[PBEsol] Au7Zn (space group P2/m), +1.5% uniaxial strain along [010], other dimensions held: calculated band-gap energy = 0.0 eV
[HSEsol] gallium(II) sulfide, isolated sheet, biaxial strain ε∥ = +4.8%: E_vac − E_VBM = 6.6 eV
[PET-OMat-S (machine-learned potential)] NiPtGeSi (space group Pm, No. 6): average volume per atom = 15 Å³/atom
[MACE-MPA-0 (machine-learned potential)] NbTeF₂ (space group P4/mmm, No. 123), (001)-plane biaxial strain: +1.2% (remark: without LO-TO splitting): highest-frequency Γ mode without LO–TO splitting = 367 1/cm
[PBEsol] ordered ZnS₀.₇₅Se₀.₂₅ (space group Pm, No. 6): minimum optical phonon frequency ω_min at the Γ point (imaginary modes negative) = 56.30 1/cm, ⟨ε∞⟩ = 6.303, n_avg (long-wavelength limit, mean over directions) = 2.510
[r2SCANh] ordered Ba₀.₅Ca₀.₅HfO₃ (space group I4̄2m, No. 121): calculated band-gap energy = 5.6 eV
[HSEsol] rhombohedral BaTiO3 (space group R3m): calculated band-gap energy = 4.0 eV; vs lab value: BaTiO3 (perovskite, P4mm): band gap 3.3 eV (approximate)
[SevenNet-0 (machine-learned potential)] GaIn₃N₃As (space group P3m1, No. 156), +2% biaxial strain in (112̄0), no Poisson relaxation (remark: doubtful: it relaxed to a cell whose proportions differ from the given one's by over 8%): E(ε) − E(0) = 7.199 meV/atom, avg. in-plane stress (+ = tension) = 3.166 GPa
[LDA] SnSiO4 (space group F222), -3% biaxial strain in the (001) plane: calculated minimum direct band gap = 2.213 eV
[PBEsol] cubic tricobalt tetraoxide, (111)-plane biaxial strain: +0.8%: highest spin moment of any atom = 2.188 μB, E(ε) − E(0) = 1.141 meV/atom, avg. in-plane stress (+ = tension) = 2.787 GPa; vs lab value: unstrained Co3O4 (normal spinel, Fd-3m): ordered moment 3.02 μB (for Co)
[PBE+D3] ordered In₀.₇₅Ga₀.₂₅Se (space group P3m1, No. 156), +1% strain along [0001], no Poisson relaxation: hole conductivity effective mass (directional harmonic mean) = 0.144 m₀
[revPBE] ordered Hf₀.₁₂₅Ti₀.₈₇₅N (space group P2/m, No. 10): calculated band-gap energy = 0.0 eV